With rev-vdW-DF2, we obtain for MgSc in #221 (remark: without LO-TO splitting) a highest-frequency Γ mode without LO–TO splitting of 262 cm⁻¹.
Calculations on CuInSn₂P₄ in #82 (under uniaxial strain of +1.2% in the [001] direction) with PBEsol (remark: doubtful: the gap is so narrow that the bands may be crossed or inverted) yield a theoretical smallest valence-to-conduction band gap at the same k-point of 0.138 eV.
With HSE06@PBE, we obtain for KLaTe₂ in #166 (under uniaxial strain of +3% in the [11̄00] direction) a theoretical smallest valence-to-conduction band gap at the same k-point of 2.878 eV.
Calculations on Zr3TiPt4Si4 in Pm (+1% biaxial strain in the (001) plane) with r2SCAN yield a lattice parameter a of 6.634 angstrom, a unit cell dimension b of 3.921 angstrom, a lattice parameter c of 7.463 angstrom, a ρ of 10.39 g/cm^3, an average nearest-neighbor distance ⟨d_NN⟩ of 2.550 angstrom and a shortest Pt–neighbor distance in the first coordination shell of 2.422 angstrom.
Calculations on LaCuOSe in #129 (under biaxial strain of -2% in the (001) plane) with PBE yield a mean atomic volume of 18 Å3/atom. In experiments on unstrained LaCuOSe (P4/nmm), the volume is 18.19 Å³/atom (diffraction).
With HSE06@PBE, we obtain for ordered CdSe₀.₂₅Te₀.₇₅ in #8 (under biaxial strain of +1.2% in the (100) plane) a theoretical smallest valence-to-conduction band gap at the same k-point of 1.138 eV.
With PBE, we obtain for Ag₂Pb₃ in #164 a mean atomic volume of 28 Å3/atom.
Calculations on ordered BaZr₀.₅Ti₀.₅O₃ in #123 (+2% equibiaxial strain in (110), other strain components zero) with PBE (remark: doubtful) yield a strain-induced change in total energy of 11.87 meV atom⁻¹.